DFT results

crystal, symmetry, case, method, result, expt.
alpha-AlTi3C2, -, "(0001) biaxial strain, ε = -0.75%", DFT (PBEsol), a-axis length 3.028 angstrom; unit-cell parameter c 18.57 angstrom; density ρ 4.381 g cm⁻³; mean nearest-neighbour distance 2.210 angstrom; shortest C nearest-neighbour distance 2.053 angstrom; maximum distance from C to its first-shell neighbors 2.169 angstrom, "unstrained AlTi3C2 (312 MAX phase, P63/mmc): density = 4.2 g/cm³; unstrained AlTi3C2 (hexagonal MAX phase (312), P63/mmc): a = 3.072 Å (synchrotron powder XRD)"
Cd3MgS2Se2, "Amm2, #38", "(010) biaxial strain, ε = +1.2%", DFT (PBEsol), a-axis length 4.236 angstrom; b lattice parameter 8.253 angstrom; unit-cell parameter c 11.93 angstrom; density ρ 4.649 g cm⁻³; mean nearest-neighbour distance 2.532 angstrom; shortest Se nearest-neighbour distance 2.586 angstrom, -